Simulation summary

According to r²SCAN, Cu₂GdSi₂ (space group No. 139) has a highest magnetic moment on any atom of 7.08 μB, a magnetization of 0.00 T, a Fermi-level spin polarization magnitude of 0.0 % and a FM stabilisation energy against the most favourable competing order of -6 meV per magnetic atom. In experiments on Cu2GdSi2 (I4/mmm), the ordered moment is 7.2 μB (polycrystal, for Gd, 2 K, neutron powder diffraction).
According to HSE06, PtPb₇I₁₆ (space group No. 12) has a calculated min. direct gap of 1.84 eV.
According to PBEsol, NdPO4 (space group C222) has a formation enthalpy of -3.02 eV per atom. As measured, NdPO4 (monazite, P21/c) has a formation enthalpy of -1965 kJ/mol (powder, 298.15 K, high temperature drop solution calorimetry).
According to r²SCAN, Rh₆SiAsP (space group No. 44) has a calculated density of 9.53 g/cm³, an energy above the convex hull of competing phases of 3 meV/atom, a crystal binding energy relative to isolated atoms of 5.55 eV per atom and an electronic density of states at the Fermi level N(EF) of 0.41 per eV per atom.
According to r²SCAN, LaNa (space group No. 164) has an atomic volume of 37.8 Å³ per atom.
According to r2SCAN+rVV10, PdGeP (013) (space group No. 61) has a work function of 4.80 eV.
According to r2SCAN+rVV10, TiScAgS₄ (space group No. 74) has a calculated density of 3.83 g/cm³, a crystal binding energy relative to isolated atoms of 4.99 eV per atom and an electronic density of states at the Fermi level N(EF) of 0.006 per eV per atom.
At the r²SCAN level, MgIrSn (space group F-43m) (metal: Mg) shows a reduction limit V_red (vs. Mg) of 0.29 V, a Mg capacity of the first reduction step of 160 mAh/g, an upper limit of the electrochemical stability window vs. Mg of 0.29 V and a specific capacity for magnesium removal in the first oxidation step of 96 mAh/g.